DFT results

When Ba₂HIO (Cmme) is calculated with r²SCAN+rVV10, the theoretical band gap is 3.61 eV.
When MnSn(PO4)2 (P21/m) is calculated with r²SCAN+U, the formation energy is -2.32 eV/atom.
When hafnium copper silicide (HfCuSi) (Pnma) is calculated with r2SCAN, the modulus of rigidity is 95 GPa and the E is 239 GPa.
When magnesium oxide (MgO) (Fm3̄m) is calculated with r²SCANh, the theoretical band gap is 6.64 eV. Experiment gives MgO (Fm-3m) a band gap of 7.8 eV.
We ran r²SCANh on CaGeN2 (I-42d) and found that its theoretical band gap is 4.09 eV.
We ran r2SCAN on the (1 0 3) surface of lanthanum palladium copper silicide (LaPdCuSi₂) (I4̄m2) and found that its surface energy σ is 1.21 J/m2.
We ran r2SCAN on manganese iron boride (Mn₂FeB₂) (Cmmm) and found that its bulk modulus B_0 is 212 GPa.
We ran AFQMC on cohesion (against r²SCAN) on strontium aluminum oxide (Sr₃Al₂O₆) (I4/mmm) and found that its ΔE_coh (AFQMC − DFT) is -0.08 eV/atom.
When Mg2Pt (I4/mcm) is calculated with r2SCAN, the negative of the reaction energy for N₂ uptake is 3.60 eV per molecule and the first-step N₂ uptake by mass is 1.9 %.
When yttrium zirconium oxide (Y₂Zr₈O₁₉) (P4̄m2) is calculated with r2SCAN, the mean atomic volume is 11.8 Å³/atom.
We ran r2SCAN on terbium chromium boride (TbCrB₄) (Pbam) and found that its calculated density is 7.10 g/cm3, its energy above the lowest-energy combination of other phases is -113 meV per atom and its electronic DOS g(E_F) is 0.04 per eV per atom.
We ran PBEsol+DMFT at 600 K with a fixed double counting on manganese germanide (Mn₂Ge) (P6₃/mmc) and found that its magnetic-ion share of the DMFT DOS at the gap edge where that share is smaller (0 if gapless or if a wide band sets the gap) is 0.00 % and its average long-lived magnetic moment of the Mn atoms from DMFT is 3.01 μB.
We ran r2SCAN on the (101̄7) surface of Mg-Rh-Cu compound Mg₂RhCu₃ (R3̄m) and found that its electron work function is 3.90 eV.
When the Mn-Ir compound Mn₅Ir (Cmmm) is calculated with r²SCAN+DMFT at 600 K with a fixed double counting, the magnetic-ion share of the DMFT DOS at the gap edge where that share is smaller (0 if gapless or if a wide band sets the gap) is 0.00 % and the average long-lived magnetic moment of the Mn atoms from DMFT is 3.14 μB.
We ran r2SCAN on bismuth magnesium titanium oxide (Bi₂MgTiO₆) (R3) and found that its modulus of rigidity is 44 GPa and its E is 115 GPa.
When manganese palladium germanide (MnPdGe) (P6̄2m) is calculated with r²SCAN+DMFT at 600 K with a fixed double counting, the magnetic-ion share of the DMFT DOS at the gap edge where that share is smaller (0 if gapless or if a wide band sets the gap) is 0.00 % and the average long-lived magnetic moment of the Mn atoms from DMFT is 3.47 μB.
We ran HSE06 on lithium tin fluoride (LiSnF₅) (C2/c) and found that its theoretical lowest direct bandgap is 7.26 eV.
We ran r2SCAN on the (112̄0) surface of Mn-Al compound Mn₂Al₅ (P6₃/mmc) and found that its surface energy σ is 1.52 J/m2.
When the Pt-Ag compound PtAg₂ (P3̄m1) is calculated with r2SCAN, the formation energy is -0.06 eV/atom.
When AsHTi₂ (1 3 0) (Cmcm) is calculated with r2SCAN, the surface energy σ is 1.16 J/m2.
We ran r²SCAN+U on the (021) surface of Gd2Mo3O12 (C2/c) (remark: perhaps lowered by a distortion) and found that its surface energy σ is 0.58 J/m2.
We ran r²SCAN+DMFT at 600 K with a fixed double counting, paramagnetic on HfNbC2 (R-3m) and found that its paramagnetic DMFT band gap is 0.0 eV, its DFT+DMFT mass enhancement factor is 1.04, its Sommerfeld coefficient γ per formula unit from DMFT is 3.0 mJ/(mol K²), its DMFT instantaneous local magnetic moment is 1.64 μB and its long-time local moment from DMFT is 0.06 μB.
When the (111) surface of Pr3Rh2Sn2 (Pbcm) is calculated with r2SCAN, the electron work function is 2.90 eV.
We ran r2SCAN on magnesium zirconium nitride (MgZrN₂) (I4₁/amd) and found that its modulus of rigidity is 143 GPa and its E is 345 GPa.